Calculated properties

With HSE06 with spin-orbit coupling where it matters, over all directions, we obtain for ZrTeSe2 (Pnma) (carriers: both) a conduction-band effective mass of 0.28 mₑ. Calculations on CdPb3Te4 (Pm-3m) with r2SCAN+rVV10 yield an average volume per atom of 33 Å3/atom. With r2SCAN+rVV10, we obtain for a (02-21)-oriented surface of Bi2In (P-3m1) a WF of 4.0 eV. With r2SCAN+rVV10, we obtain for Zr2Co2SnTe (P-4m2) (temperature: 300) a c-axis phonon thermal conductivity κph at T = 300 K (Boltzmann transport equation, r²SCAN meta-GGA) of 20.81 W/m-K. With HSE06, we obtain for LiSr2AlBi2H2 (P-4m2) (remark: with a line 96% as strong at 775 cm⁻¹) a HSE06 frequency of the most intense IR mode of 722 1/cm. Calculations on Nb2Ti (P2_1/m) with r2SCAN+rVV10 yield an enthalpy of formation of 0.0 eV per atom. With r2SCAN, we obtain for PdSe2 (palladium diselenide) (Pnnm) an average volume per atom of 23 Å3/atom. Experimentally, PdSe2 (Pbca) has a volume of 21.20 Å³/atom (diffraction). Calculations on SiSe (silicon monoselenide) (Cmc2_1) with Boltzmann equation in r2SCAN+D4 yield a wave-like tunneling fraction of the lattice thermal conductivity at 300 K from the Boltzmann transport equation with r2SCAN of 0.67 %, a directionally averaged lattice thermal conductivity κL at 300 K from the r2SCAN phonon BTE of 10.05 W/m-K, an average frequency-normalised phonon broadening at 300 K from r2SCAN including dispersion interactions of 1.4 %, a worst-direction phonon thermal conductivity kph at 300 K (Boltzmann transport, r2SCAN) of 1.14 W/m-K and a κL,max/κL,min (r2SCAN+vdW, 300 K) of 13.2. Calculations on Nb3Al5O12 (P6_3/m) with r2SCAN yield a K0 of 200 GPa. With r2SCAN, we obtain for AuBaO2 (P4/mmm) a K0 of 102 GPa. With HSE06, we obtain for Ac2Ge2O7 (P2_1/c) a calculated minimum vertical gap between the valence and conduction bands of 5.43 eV and a calculated band gap with SOC of 5.31 eV. Calculations on a (101)-oriented surface of WNb4Si3 (I4/mcm) with r2SCAN yield a surface energy of 2.4 J/m². With HSE06+D3, we obtain for ordered Hf0.25Ti0.75O2 (Cm) a magnetization M of 0.0 μ_B/atom. With r2SCAN, we obtain for BeCo2Ti (Fm-3m) a K0 of 209 GPa. Calculations on AlSb (aluminum antimonide) (P4_2/mnm) with G0W0 with spin-orbit coupling yield a calculated Eg of 1.4 eV. Experiment gives AlSb (F-43m) a band gap of 1.63 eV (300 K). With a photodiode's simulation (drift-diffusion, with HSE06's gap and AMSET on r2SCAN's bands), we obtain for La3Ga5O12 (Ia-3d) (wavelength: 213, thickness: 1200, diameter: 40, bias: 3, gap: HSE06, bands: semilocal) a photodiode 3 dB bandwidth of 13.33 GHz, a QE (λ = 213 nm) of 100 %, a bandwidth-efficiency product (BEP) of 13.33 GHz and a saturation current density J_sat of 2401.8 A/cm². Calculations on DyTlSe2 (R-3m) with HSE06 yield an average effective mass of the heavier carrier (HSE06) of 0.66 mₑ. Calculations on CaAg2O2Br2 (C2/m) with HSE06 yield a calculated minimum vertical gap between the valence and conduction bands of 3.52 eV. Calculations on Ti4GeB2N2 (P-6m2) with r2SCAN yield an enthalpy of formation of -1.3 eV per atom. Calculations on Tl3MoF6 (R-3) with r2SCAN+U yield a K0 of 31 GPa. With r2SCAN+rVV10, we obtain for W2LiO4Br5 (Cc) (NSP calculation) an enthalpy of formation of -1.6 eV per atom. With r2SCAN, we obtain for AlB2 (aluminum diboride) (P6/mmm) (spin-orbit: if heavy) a logarithmic average phonon frequency ω_log of 47.4 meV, an intrinsic London penetration depth from r²SCAN, with any correction for spin-orbit coupling of 26 nm, a ξ0 (clean limit, r2SCAN + any SOC correction) of 535 nm, a relative spread of the superconducting gap over the Fermi surface (r2SCAN, with any SOC correction) of 98 % and a product λ⟨ω²⟩ of EPC constant and mean square phonon frequency in r2SCAN, with any SOC correction of 1621 meV². Calculations on VO2 (P21/c) with r2SCAN yield a shear modulus of elasticity of 66 GPa and a modulus of elasticity of 175 GPa. Calculations on AuCsSi2Br6 (Pa-3) with r2SCAN yield an enthalpy of formation of -1.0 eV per atom. With r2SCAN, for the best-conducting or the mean polarisation, we obtain for NbCaO3 (Pnma) (wavelength: 633, thickness: 10) a lowest plasmon energy ħω_p (highest-conductivity or averaged polarization) of 2.09 eV. Calculations on a (221)-oriented surface of WTi (Fd-3m) with PBEsol yield a WF of 3.8 eV. With r2SCAN+rVV10, we obtain for Tl3VO4 (thallium(I) orthovanadate) (Imm2) a crystal density of 8.01 g cm⁻³, a formation energy ΔEcp relative to the most competing phases of -29 meV/atom and a crystal binding energy relative to isolated atoms of 4.61 eV per atom. Calculations on Bi2CuLi5 (P-4m2) with r2SCAN yield a magnetization M of 0.0 μ_B/atom. Calculations on AgBS2 (I-42d) (carriers: both) with PBEsol, with HSE06's band energies yield an electron mobility along the highest-mobility axis (full matrix elements) of 320 cm2/V·s, an ab-plane electron mobility μe for tetragonal, trigonal or hexagonal symmetry of 260 cm2/V·s, an electron mobility along [001] (tetragonal) or [0001] (trigonal or hexagonal) of 320 cm2/V·s, an electron weighted mobility μw (mobility × DOS mass^(3/2)) of 61 cm2/V·s, an electron momentum relaxation time of 59 fs and a magnitude of the Seebeck coefficient at an electron concentration of 10¹⁸ cm⁻³ in that model of 340 uV/K. With r2SCAN, we obtain for the (10-12) surface of TmGeO (P-3m1) a WF of 3.8 eV. Calculations on As2Se3 (arsenic selenide) (R-3m) with HSE06+D3 yield an average volume per atom of 22 Å3/atom. Measurements on As2Se3 (P21/c) find a volume of 25.62 Å³/atom (diffraction). Calculations on Na2SbBr5 (C2) with DD-RSH-CAM with spin-orbit coupling yield a calculated Eg of 2.8 eV.